Simulation summary

K$_4$HfCS$_6$ (Imm2), (010)-oriented surface, 17.0 Å film | SevenNet-l3i5 (machine-learned potential) | γ$_{surf}$ 0.2 J/m2
NiAs-type CrSb, (11-20)-oriented surface, 3.9 Å film | PBEsol | γ$_{surf}$ 1.0 J/m2
Ti$_2$Cu (I4/mmm), (001)-oriented surface, 15.9 Å film | MACE-MPA-0 (machine-learned potential) | γ$_{surf}$ 2.2 J/m2
MoW$_2$S$_6$, neutral S on the Mo site (S$_{Mo}$) in a sheet, 36-atom cell | PBEsol | IP 5.3 eV
MnFePtCo (P4mm), (110) surface, 4.0 Å film | PET-OMat-S (machine-learned potential) | γ$_{surf}$ 1.9 J/m2
Ti$_7$Nb$_3$Si$_6$ (P-62m) | SCAN | electronic density of states near the Fermi level (within about 0.4 eV) 0.787 states/eV per atom
CdSiCS (P3m1), (11-20)-oriented surface, 5.0 Å film | PBEsol | vacuum work function 4.5 eV
TiTaNbC$_3$ (I4mm), neutral Ti on the Ta site (Ti$_{Ta}$), 30-atom cell | PBEsol | electronic density of states near the Fermi level (within about 0.4 eV) 0.320 states/eV per atom
berndtite (SnS$_2$) (P-3m1), nanosheet, 1 layer | HSE06@PBE | calculated min. direct gap 2.718 eV; vs lab value: bulk SnS2 (CdI2 type (C6), P-3m1): smallest direct gap = 2.88 eV (direct transition, optical absorption)
Zr$_3$CN (R-3) | PBEsol | ΔE$_f$ -1.1 eV per atom
ScHf$_4$N$_5$ (I4/m), (001)-oriented surface, 4.5 Å film | PBE | ⟨d$_{NN}$⟩ 2.207 Å | distance between the top and bottom atomic planes of the slab 2.349 Å | shortest interatomic distance 2.190 Å
pyrite-type ZnSe$_2$ (Pa-3), (110)-oriented surface, 4.4 Å film | PBEsol | calculated electronic band gap 1.0 eV
BaBe$_3$O$_4$ (P-62c) | PBE0@PBE | calculated largest gap near E$_F$ 6.646 eV | calculated HOMO-LUMO gap 6.646 eV
famatinite-type Cu$_3$SbSe$_4$, (100)-oriented surface, 8.4 Å film | r2SCAN | electronic density of states near the Fermi level (within about 0.2 eV) 0.620 states/eV per atom
ordered Si$_{0.75}$Ge$_{0.25}$ (P-4m2) | SevenNet-0 (machine-learned potential) | mean atomic volume 21 Å^3/atom
ThAl$_4$C$_4$ (I4/m), neutral Th on the Al site (Th$_{Al}$), 27-atom cell, from the pure elements | PET-OMat-S (machine-learned potential) | formation energy E$_f$ 1.9 eV
Fe$_2$PCl (P4mm), nanosheet, 1 layer | PBE | magnetization M 1.2 Bohr magnetons per atom
WAlN2 (P3m1) | PBEsol | B$_0$ 255 GPa
CdMnTe2 (P3m1) | PBEsol (remark: not the ground state; without LO-TO splitting) | ω$_{max}$(Γ) 185 cm⁻¹
Ta$_2$NbGe$_6$ (C222), (001)-oriented surface, 13.6 Å film | r2SCAN+SOC | electronic density of states near the Fermi level (within about 0.2 eV) 0.563 states/eV per atom
CdZnSeTe (P3m1), neutral Cd-on-Te antisite, 36-atom cell, from the pure elements | PET-OMat-S (machine-learned potential) | formation energy E$_f$ 3.0 eV
ZnSnO$_3$ (C2/m), (100)-oriented surface, 19.0 Å film | PBE+D3(BJ) | calculated min. direct gap 0.609 eV; vs lab value: bulk ZnSnO3 (R-3): band gap = 3.7 eV (powder, optical absorption)
Zr$_2$CN (P4/mmm) | r2SCAN | lattice parameter along the a axis 3.287 Å | c lattice constant 13.98 Å
MnS2 (Pa-3), (001) surface, 10.9 Å film | PBEsol | electronic density of states near the Fermi level (within about 0.2 eV) 0.764 states/eV per atom | spin polarization around the Fermi energy -54.94 % | largest local magnetic moment (spin contribution) 2.770 Bohr magnetons
FeNiB2 (Pmc21), (010) surface, 11.7 Å film | PBEsol | γ$_{surf}$ 3.1 J/m2
ordered Ga$_{0.2}$Al$_{0.8}$Sb (R3m), neutral vacancy on the Ga sublattice (V$_{Ga}$), 40-atom cell, from the pure elements | MACE-MPA-0 (machine-learned potential) | formation energy E$_f$ 1.6 eV
TaVC$_2$ (P4/mmm), neutral vacancy on the Ta sublattice (v$_{Ta}$), 32-atom cell, from the pure elements | PBEsol | formation energy E$_f$ 5.3 eV
NaBiSe2 (Fd-3m) | HSE06@PBE | calculated min. direct gap 2.102 eV
bcc Fe, (111)-oriented surface, 12.2 Å film | PBE | γ$_{surf}$ 2.8 J/m2; vs lab value: Fe (Im-3m): mean surface energy = 2.1 J/m² (generally measured just below the melting point)
ordered Al$_{0.4}$In$_{0.2}$Ga$_{0.4}$P$_{0.6}$As$_{0.4}$ (Cm), (010)-oriented surface, 4.0 Å film | PBE | electron affinity (EA) 3.7 eV
beta-Ag2Te (P21/c), (001) surface, 3.8 Å film | PBEsol | ⟨d$_{NN}$⟩ 2.645 Å | distance between the top and bottom atomic planes of the slab 1.610 Å | shortest interatomic distance 2.645 Å
Hf4NbC3N2 (Imm2) | PBEsol | B$_0$ 277 GPa